Within DFT (PBEsol), Sc4In4AlGaN10 (space group Pm) is found to have a mean atomic volume of 11.3 Å³/atom.
Within DFT (PBEsol), Cs2Al2As2O7 (space group Imm2) is found to have a mean atomic volume of 18.8 Å³/atom.
CoFe (space group R-3m) was studied in DFT (PBE), where its mean atomic volume equals 11.4 Å³/atom. In the lab, CoFe (Pm-3m) shows a volume of 11.66 Å³/atom (diffraction).
Within DFT-LDA, MoReS4 (space group Cm) is found to have a mean atomic volume of 16.6 Å³/atom.
Within r2SCAN+SOC, ordered Hf0.5Zr0.5O2 (space group I41/a) is found to have a mean atomic volume of 11.2 Å³/atom.
Mg2PbO4 (space group Fd-3m) was studied in MACE-MPA-0 (machine-learned potential), where its mean atomic volume equals 12.4 Å³/atom.
Within rigid-ion Morse (force field), Ca4Ti2SiGeO12 (space group I4/mmm) is found to have a mean atomic volume of 10.7 Å³/atom.
cubic perovskite BaTiO3 was studied in DFT (PBEsol), where its mean atomic volume equals 12.5 Å³/atom. Experiment gives BaTiO3 (Pm-3m) a volume of 13.61 Å³/atom (diffraction).
WP2 (space group Cmc21) was studied in PET-OMAD-S (machine-learned potential), where its mean atomic volume equals 14.5 Å³/atom. Measurements on it find a volume of 14.64 Å³/atom (diffraction).
TaCu (space group R-3m) was studied in PET-MAD-S 1.6 (machine-learned potential), where its mean atomic volume equals 15.2 Å³/atom.
Within PET-OMat-S (machine-learned potential), Ba2InBi (space group Amm2) is found to have a mean atomic volume of 42.4 Å³/atom.
Within DFT (PBE), TaW2Mo2 (space group Fmm2) is found to have a mean atomic volume of 16.4 Å³/atom.
Within r2SCAN+D3(BJ)+SOC, WSeS (space group C2/m) is found to have a mean atomic volume of 19.3 Å³/atom.
Within MACE-MPA-0 (machine-learned potential), PtPdGe2 (space group Pmn21) is found to have a mean atomic volume of 16.6 Å³/atom.
Ta6SnSb (space group Pm-3) was studied in SevenNet-l3i5 (machine-learned potential), where its mean atomic volume equals 18.8 Å³/atom.
Within DFT (PBE), AlGa3Sb2As2 (space group Fmm2) is found to have a mean atomic volume of 26.8 Å³/atom.